First-principles data

compound & space group & system & functional & remark & result & experiment \\
\hline
Pt12RhIr2 & No. 87 & - & vdW-DF & - & density of states within about 0.4 eV of the Fermi energy 1.493 states/eV per atom & - \\
Ga3PtSr3Ge2 & No. 157 & neutral Ge-site vacancy, 27-atom simulation cell & HSE12s & - & density of states within about 0.4 eV of the Fermi energy 0.312 states/eV per atom & - \\
Ga4Mn & No. 229 & - & vdW-DF2 & - & density of states within about 0.4 eV of the Fermi energy 0.414 states/eV per atom; largest local spin magnetic moment μ_spin 0.954 Bohr magnetons & ordered moment 0.8 μB (for Mn, at 1.5 K, by neutron powder diffraction, on a polycrystal) \\
Pb3CdZr5 & No. 193 & - & OFR2 & - & density of states within about 0.4 eV of the Fermi energy 0.772 states/eV per atom & - \\
Ni3MnSe4 & No. 215 & As on the Se site, 1/16 substitution & GGA-PBEsol & doubtful: the average over energy may be far from the value at the Fermi level itself, and can even change the other way & density of states within about 0.4 eV of the Fermi energy 0.668 states/eV per atom & - \\
Pd26ZnTa9 & No. 139 & - & r2SCAN-L & - & density of states within about 0.4 eV of the Fermi energy 0.415 states/eV per atom & - \\
IrMgP & No. 189 & As on the P site (next to 3 Ir and 6 Mg), 16.7% As substitution & HSE & - & density of states within about 0.4 eV of the Fermi energy 0.160 states/eV per atom & - \\
AuNi2CoN & No. 123 & Sn on the Co site, 1/6 substitution & r²SCAN & - & density of states within about 0.4 eV of the Fermi energy 0.640 states/eV per atom; DOS spin polarization near EF -33.63 %; total magnetic moment per cell 9.292 Bohr magnetons; largest local spin magnetic moment μ_spin 1.770 Bohr magnetons & - \\
PtRhYSi2 & No. 67 & Ca on the Y site, 1/6 substitution & r2SCAN+SOC & - & density of states within about 0.4 eV of the Fermi energy 0.317 states/eV per atom & - \\
NbTiCN & No. 187 & - & HSE & - & density of states within about 0.4 eV of the Fermi energy 0.392 states/eV per atom & - \\
PtMo2Ti3 & No. 123 & neutral Pt-on-Mo antisite defect, 24-atom simulation cell & GGA-PBEsol & - & density of states within about 0.4 eV of the Fermi energy 0.820 states/eV per atom & - \\
Sn2IrRhBa & No. 119 & Cs on the Ba site, 1/5 substitution & r²SCAN & - & density of states within about 0.4 eV of the Fermi energy 0.355 states/eV per atom & - \\
Cr3B2 & No. 127 & neutral H interstitial, 30-atom simulation cell & HSE & - & density of states within about 0.4 eV of the Fermi energy 0.475 states/eV per atom & - \\
AlCuPt2 & No. 47 & Zn on the Cu site, 1/8 substitution & r2SCAN+rVV10 & - & density of states within about 0.4 eV of the Fermi energy 0.220 states/eV per atom & - \\
Zn5Au2Pd & No. 12 & Pt on the Pd site, 1/4 substitution & N12 & - & density of states within about 0.4 eV of the Fermi energy 0.233 states/eV per atom & - \\
Sc2Al & P63/mmc & In substituting for Al, 25% In & LDA & - & density of states within about 0.4 eV of the Fermi energy 1.178 states/eV per atom & - \\